DFT results

CoNiGeSi [P21] (-0.5% biaxial strain in the (100) plane) was studied in PBEsol, where its calculated VBM–CBM gap equals 0.00 eV.

Experimentally, Fe2AlB2 (Cmmm) has a band gap of 0 eV (metallic, no gap). Within LDA, Fe2AlB2 MAB phase is found to have a calculated VBM–CBM gap of 0.00 eV.

As measured, HgTe (zincblende, F-43m) at ambient pressure has a band gap of 0.0 eV (298 K, zero-gap, direct). cinnabar-type mercury(II) telluride (at 0.5 GPa) was studied in HSE06, where its calculated VBM–CBM gap equals 1.02 eV.

cubic TiMoCr2 [Fm-3m] was studied in revPBE, where its calculated VBM–CBM gap equals 0.00 eV.

orthorhombic BaSrZr2O6 [Cmcm] was studied in PBE, where its calculated VBM–CBM gap equals 3.40 eV.

Experiment gives unstrained Ta2O5 (phase not stated) a band gap of 3.85 eV (crystalline). Within PBEsol, Ta2O5 [Cmmm] (-1.5% biaxial strain in the (010) plane) is found to have a calculated VBM–CBM gap of 2.30 eV.

Within PBE+D3, trigonal BiSbTe2 [P3m1] (uniaxial strain ∥ [1-100]: +2.4%) is found to have a calculated VBM–CBM gap of 0.00 eV.

Measurements on unstrained Zr0.5Ti0.5O2 (alloy, Pbcn) find a band gap of 3.65 eV (diffuse reflectance at room temperature). Within HSE06, tetragonal ordered Zr0.5Ti0.5O2 [I-4m2] (+2% equibiaxial strain in (001)) is found to have a calculated VBM–CBM gap of 3.64 eV.

lithium niobite (LiNbO2) (at 1.5 GPa) was studied in r2SCAN, where its calculated VBM–CBM gap equals 1.85 eV.

Within HSE06@PBE, orthorhombic Mg2Zn2TeSe3 [Fmm2] is found to have a calculated VBM–CBM gap of 2.38 eV.

Within HSE06@PBE, orthorhombic GeSi2N4 [Imma] (-1.6% equibiaxial strain in (001)) is found to have a calculated VBM–CBM gap of 3.23 eV.

monoclinic FeCr2Se4 [C2/m] was studied in r2SCAN, where its calculated VBM–CBM gap equals 0.00 eV.